First-principles data

SnO(OH)2 [Cm] / HSE / calculated band gap 4.5 eV
La2Pd2Pb [P4/mbm] / r²SCAN / volume 25 Å³ per atom [experiment: volume 24.87 Å³/atom (diffraction)]
Sr3TiO5 [Immm] / a learned potential, on a structure that the potential relaxed and DFT didn't / volume by a learned potential, on a structure that it relaxed and DFT didn't 14.41 Å³ per atom / formation energy by a learned potential, on a structure that it relaxed and DFT didn't -3.239 eV per atom / energy above rivals by a learned potential, on a structure that it relaxed and DFT didn't 79 meV per atom
t-tellurium / r2SCAN+D4 / formation energy 0.0 eV per atom [experiment: Te (amorphous): formation enthalpy 2.7 kcal/mol (298 K, amorphous precipitate)]
RbSrLaI6 [P312] / HSE / calculated band gap 4.3 eV
Sr2CrWO6 [I4/mmm] / r²SCAN / volume 12 Å³ per atom
LiPdRhF6 [P-31c] / r²SCAN / calculated least direct gap 1.63 eV
NbBr4 [Cc] / r2SCAN+D4 / density 4.74 g/cm³ / energy above competing phases 47 meV/atom [experiment: NbBr4 (phase not stated): density 4.72 g/cm³]
NbPtSi [Pnma] / GGA-PBE / bulk modulus 216 GPa
Cs4CrP2I2 [P2/m] / r2SCAN+rVV10 / volume 41 Å³ per atom
Cr2MnP [I-42m] / GGA-PBE / net magnetic moment 0.0 μB per atom
ZrPdAl [P-62c] / r²SCAN / formation energy -0.8 eV per atom
Mn2SnN4 [Fd-3m] / r²SCAN / formation energy -0.3 eV per atom
Cd3Hf2O7 [Cmc21] / an optimally tuned hybrid with spin-orbit coupling / calculated band gap 4.0 eV
SmRu7 [Fm-3m] / GGA-PBE / shear modulus 113.3 GPa / Young's modulus 292 GPa
NO2 (nitrogen dioxide) [P31] / r2SCAN+D4 / volume 13 Å³ per atom [experiment: NO2 (P21/c): volume 13.54 Å³/atom (228 K, diffraction)]